PBEsol predicts that a neutral Ag vacancy in AgTa2Sb3 [P-4m2] (24-atom cell) has a density of states within about 0.4 eV of the Fermi level of 0.555 states/eV per atom.
PBEsol predicts that monoclinic ordered In<sub>0.5</sub>Ga<sub>0.5</sub>As<sub>0.5</sub>Sb<sub>0.25</sub>P<sub>0.25</sub> [Pm] has a formation energy of -0.18 eV per atom.
HSE06 predicts that rhombohedral MgS<sub>2</sub>(11-20) surface [R-3m] (film thickness 7.9 Å) has a calculated band gap of 2.29 eV.
rVV10 gives a neutral Te interstitial in WMo3Se4Te4 [Imm2] (24-atom cell) a largest shift of a host atom of 1.021 Å.
PW91 gives orthorhombic Ge<sub>5</sub>Si(010) surface [Imm2] (H-terminated 18.2 Å slab) an ionization energy of 4.31 eV.
PBE gives cubic AlTb<sub>3</sub> [Pm-3m] a magnetic moment of 4.46 μB per atom.
r2SCAN predicts that K substituting for Sr in SrCd [Pm-3m] (1 in 16) has a lattice constant a of 4.049 Å, a mean distance from the doped site to its 8 nearest neighbours of 3.579 Å and a change in volume per atom of 0.667 %.
PBE gives orthorhombic Nb<sub>6</sub>AsP<sub>5</sub>(010) surface [Imm2] (film thickness 5.0 Å) a density of states within about 0.2 eV of the Fermi level of 0.860 states/eV per atom.
r2SCAN predicts that 1T-VS2 [P-3m1] (remark: doubtful: it includes the strain energy of another functional's geometry) has a formation energy of -1.01 eV per atom.
PBE gives a sheet of 3R-WS2 [R3m] (1 layer) an electron affinity of 3.75 eV.
r2SCAN predicts that rhombohedral ordered Sc<sub>0.5</sub>Al<sub>0.5</sub>N [R3m] has a lattice constant a of 3.259 Å and a lattice constant c of 16.25 Å.
PBEsol predicts that Hf<sub>Ti</sub> (site 1 of 2) in tetragonal ordered TiTa<sub>0.5</sub>Nb<sub>0.5</sub>Ru<sub>2</sub> [P4/mmm] (x_Hf = 25%) (remark: doubtful) has a density of states within about 0.4 eV of the Fermi level of 0.817 states/eV per atom.
LAK gives V<sub>Zn</sub><sup>0</sup> in defect chalcopyrite Ga<sub>2</sub>ZnS<sub>4</sub> [I-4] (35-atom cell, μ<sub>i</sub> = μ<sub>i</sub>(pure element)) (remark: doubtful: it includes the strain energy of another functional's geometry) a formation energy of 4.64 eV.
PBE gives zinc blende AlP [F-43m] a static dielectric constant of 10.4. When it is measured, the static permittivity is 9.8 (compilation).
PBEsol predicts that a (001) film of TiSi2 (about 11 Å thick, with V for the outermost Ti) has a mean distance to the nearest neighbour of 2.463 Å, a height between the outermost atoms of 8.547 Å and a distance from a replaced site to the nearest atom of the rest of the film of 2.391 Å.
PBEsol predicts that rhombohedral NaSbSeTe(11-20) surface [R3m] (film thickness 10.6 Å) has an ionization energy of 4.62 eV.
PBE gives the (110) surface of Co2FeSi [Fm-3m] (7.8 Å film) (remark: doubtful: it includes the strain energy of another functional's geometry) a surface energy of 1.86 J/m².
LDA gives a freestanding sheet of rhombohedral ordered InSe<sub>0.5</sub>S<sub>0.5</sub> [R3m] (2L) (remark: doubtful) an ionization energy of 5.69 eV.
SCAN predicts that orthorhombic Ta<sub>2</sub>O<sub>5</sub> [Pbam] has a calculated widest gap near the Fermi level of 3.316 eV and a calculated gap between filled and empty levels of 3.316 eV. Experimentally, Ta2O5 (Amm2) has a band gap of 4.0 eV (powder, diffuse reflectance).
PET-MAD-S 1.6 (machine-learned potential) predicts that orthorhombic ordered Sc<sub>0.25</sub>In<sub>0.25</sub>Al<sub>0.25</sub>Ga<sub>0.25</sub>N [Imma] has an energy of mixing from ScInAl2N4 and ScInGa2N4 in the Imma structure of 4.937 meV/atom.
PBEsol gives the (100) surface of GaAl4As5 [Imm2] (4.0 Å film) an ionization energy of 5.57 eV.
PBEsol predicts that monoclinic Si<sub>4</sub>C<sub>3</sub>Ge(010) surface [Cm] (film thickness 8.1 Å) has an electron affinity of 4.38 eV.
PET-OMat-S (machine-learned potential) gives PdPt3S3Te [Pm] a formation energy of -0.34 eV per atom.
LDA predicts that a freestanding sheet of monoclinic ordered WS<sub>1.5</sub>Se<sub>0.5</sub> [Pm] (thickness 1 layer) (remark: doubtful) has an ionization energy of 5.98 eV.
r2SCAN predicts that Li2Zn2AsP [P-4m2] has a volume of 16.3 Å³ per atom.
PBEsol gives a neutral Pt-on-Y antisite in YPtBi [R3m] (under -1.5% of biaxial strain in the (111) plane, 24-atom cell, from the pure elements) a formation energy of 4.48 eV.
AM05 gives V<sub>In</sub><sup>0</sup> (next to 1 N) in orthorhombic AlIn<sub>3</sub>NP<sub>3</sub> [Amm2] (supercell of 32 atoms) a net spin moment of the cell of 1.009 μB and a largest spin moment on one atom of 0.328 μB.
r2SCAN gives the (001) surface of rock-salt NbC [Fm-3m] (11.2 Å film) (remark: doubtful: it includes the strain energy of another functional's geometry) a surface energy of 1.55 J/m². Experiment gives NbC (Fm-3m) a mean surface energy of 2.35 J/m².
PBEsol gives a neutral S-on-Ta antisite in a sheet of ZrTaS4 (36-atom cell, from the pure elements) a formation energy of 4.51 eV.
PBE gives the (001) surface of InScO3 [C2/m] (13.3 Å film) a surface energy of 0.71 J/m².
PBE+D3(BJ) predicts that orthorhombic ordered Mg<sub>0.5</sub>Zn<sub>0.5</sub>O [Pmm2] has a calculated widest gap near the Fermi level of 2.093 eV and a calculated gap between filled and empty levels of 2.093 eV. Measurements on Mg0.5Zn0.5O (alloy) find a band gap of 4.5 eV (film, metastable solid solution).
rev-vdW-DF2 gives a sheet of CrTaTe4 [Pmn2_1, orthorhombic] (1 layer) a magnetic moment of 0.45 μB per atom.